compound  space group  case  theory  remark  result  experiment
Ag2CdGeS4  Pna2_1  Al_{Ge}  the study of a defect (r2SCAN, against HSE06's band edges)  -  ΔE_f of the defect at midgap under optimal growth conditions for its formation 0.32 eV  -
ordered Hf0.5Ti0.5O2  Cmmm  -  HSE06  -  theoretical direct gap E_g^dir 3.95 eV; volumetric mass density 7.04 g/cc; formation energy ΔE_cp relative to the most competing phases 68 meV/atom  Hf0.5Ti0.5O2 (Pbcn): density 7.21 g/cm³
Ca2SnSe4  Pnma  -  r2SCAN  -  volumetric mass density 4.00 g/cc; formation energy ΔE_cp relative to the most competing phases 14 meV/atom; atomisation energy per atom 4.00 eV atom⁻¹  -
MgCuSn  F-43m  (110) surface  r2SCAN  -  r2SCAN E_ads(NH3, molecular) -1.02 eV  -
HfMnB3  Cmcm  -  r2SCAN  -  largest atom-resolved magnetic moment 2.50 μ_B; saturation magnetization 0.00 T; absolute spin polarisation at the Fermi level 0.00 %; energy change from FM to the most stable non-FM ordering -24.3 meV per magnetic atom  -
WMo3  Fm-3m  interstitial Cu  r2SCAN  sensitive to the k-mesh  single-atom copper binding energy in the host -6.85 eV  -
LaPb2Bi2  Cmcm  (010) surface  r2SCAN+rVV10  -  work function 3.68 eV  -
Ba15SnTe8O40  P1  pH: 7  a Pourbaix diagram (r2SCAN, with tabulated energies of ions and oxides)  -  Pourbaix decomposition energy at pH 7 and 1.23 V 0.25 eV atom⁻¹; mole fraction of constituent elements other than O and H leached or evolved as gas at 1.23 V, pH 7 96 %; volume ratio of oxygen-containing solid products to the parent phase at pH 7 and 1.23 V 0.0  -
Zr3CN2  P-3m1  -  r2SCAN  -  rigidity modulus 171 GPa; Young modulus 418 GPa  -
Zr2Rh6H  Fm-3m  -  r2SCAN  -  volumetric mass density 10.80 g/cc; formation energy ΔE_cp relative to the most competing phases -3 meV/atom; atomisation energy per atom 5.86 eV atom⁻¹; density of states at the Fermi level 0.54 per eV per atom  -
YCuAl  P-62m  -  r2SCAN, from the Fermi surface  -  mean plasma energy ħω_p 3.83 eV  -
Ni15ZnSi24  P3m1  -  r2SCAN  -  magnetic moment per atom 0.00 μ_B/atom  -
KSrTbWO6(311) surface  F-43m  -  r2SCAN  -  surface energy γ 1.17 J/m2  -
VAl  Cmmm  non-spin-polarized  r2SCAN  -  E_f -0.28 eV atom⁻¹  -
Sb2O2(SO4)  C2/c  -  HSE06  -  theoretical band gap 4.41 eV  -
Pd2AgAu  R3m  -  r2SCAN  -  volumetric mass density 13.35 g/cc; formation energy ΔE_cp relative to the most competing phases 55 meV/atom; atomisation energy per atom 3.67 eV atom⁻¹; density of states at the Fermi level 0.70 per eV per atom  -